Computed values

barium silicide BaSi8 [P-3m1] by PBEsol, Reuss's bound at 300 K => BR (300 K, PBEsol) 71.9 GPa
B20 CoSi [P213] by PBEsol, Reuss's bound at 300 K => BR (300 K, PBEsol) 230.4 GPa [experiment: bulk modulus 207 GPa]
CaPdH2 [P4/mmm] by PBEsol, Reuss's bound at 300 K => BR (300 K, PBEsol) 68 GPa
GaAl7 [P4/mmm] by PBEsol, Reuss's bound at 300 K => BR (300 K, PBEsol) 71 GPa
ZrOsSb [F-43m] by PBEsol, Reuss's bound at 300 K => BR (300 K, PBEsol) 156 GPa
Li2La3I5 [P-3m1] by PBEsol, Reuss's bound at 300 K => BR (300 K, PBEsol) 35 GPa
magnesium rhodium phosphide Mg4Rh7P6 [Im-3m] by PBEsol, Reuss's bound at 300 K => BR (300 K, PBEsol) 162.4 GPa
YbAg5 intermetallic [F-43m] by PBEsol, Reuss's bound at 300 K => BR (300 K, PBEsol) 83.4 GPa
Al4Si9P3 [P-4m2] by PBEsol, Reuss's bound at 300 K => BR (300 K, PBEsol) 85 GPa
cerium cobalt nickel boride CeCo6Ni6B6 [R-3m] by PBEsol, Reuss's bound at 300 K => BR (300 K, PBEsol) 228.1 GPa
samarium tantalum carbide SmTaC2 [R-3m] by PBEsol, Reuss's bound at 300 K => BR (300 K, PBEsol) 209 GPa
La3Sc intermetallic [Pm-3m] by PBEsol, Reuss's bound at 300 K => BR (300 K, PBEsol) 33 GPa
lanthanum dysprosium carbide La3DyC8 [P4/mmm] by PBEsol, Reuss's bound at 300 K => BR (300 K, PBEsol) 97.9 GPa
ZrP [Fm-3m] by PBEsol, Reuss's bound at 300 K => BR (300 K, PBEsol) 142 GPa
Cu2ZnGa intermetallic [Pnma] by PBEsol, Reuss's bound at 300 K => BR (300 K, PBEsol) 119 GPa
thorium molybdenum carbide Th2MoC2 [I4/mmm] by PBEsol, Reuss's bound at 300 K => BR (300 K, PBEsol) 140 GPa
GdFe3B2 [P6/mmm] by PBEsol, Reuss's bound at 300 K => BR (300 K, PBEsol) 185.7 GPa
Pd5Ga3 [Cmmm] by PBEsol, Reuss's bound at 300 K => BR (300 K, PBEsol) 163.1 GPa
niobium boride NbB2 [I41/amd] by PBEsol, Reuss's bound at 300 K => BR (300 K, PBEsol) 293 GPa
magnesium boride MgB4 [Pnma] by PBEsol, Reuss's bound at 300 K => BR (300 K, PBEsol) 153 GPa
Cu4PS [P4/mmm] by PBEsol, Reuss's bound at 300 K => BR (300 K, PBEsol) 110.6 GPa
B2 YZn [Pm-3m] by PBEsol, Reuss's bound at 300 K => BR (300 K, PBEsol) 64 GPa [experiment: bulk modulus 64.2 GPa (single crystal, from single-crystal elastic constants)]
thorium vanadium boride ThVB4 [Cmmm] by PBEsol, Reuss's bound at 300 K => BR (300 K, PBEsol) 218 GPa
LuB2C2 [P4/mbm] by PBEsol, Reuss's bound at 300 K => BR (300 K, PBEsol) 159.4 GPa
DyTaOs2 intermetallic [Fm-3m] by PBEsol, Reuss's bound at 300 K => BR (300 K, PBEsol) 220 GPa
calcium ruthenium phosphide CaRu2P2 [I4/mmm] by PBEsol, Reuss's bound at 300 K => BR (300 K, PBEsol) 103.1 GPa
Zr3Nb2Si3N [P63/mcm] by PBEsol, Reuss's bound at 300 K => BR (300 K, PBEsol) 184 GPa
Tm2Cd6Zn intermetallic [C2/m] by PBEsol, Reuss's bound at 300 K => BR (300 K, PBEsol) 67.4 GPa
ErMg2 [P63/mmc] by PBEsol, Reuss's bound at 300 K => BR (300 K, PBEsol) 43.2 GPa
Ga4AlGeSb4 [I-4] by PBEsol, Reuss's bound at 300 K => BR (300 K, PBEsol) 51.5 GPa
Mn2Fe3B4 [Immm] by PBEsol, Reuss's bound at 300 K => BR (300 K, PBEsol) 234.8 GPa
ZrTaN2 [P63/mmc] by PBEsol, Reuss's bound at 300 K => BR (300 K, PBEsol) 301 GPa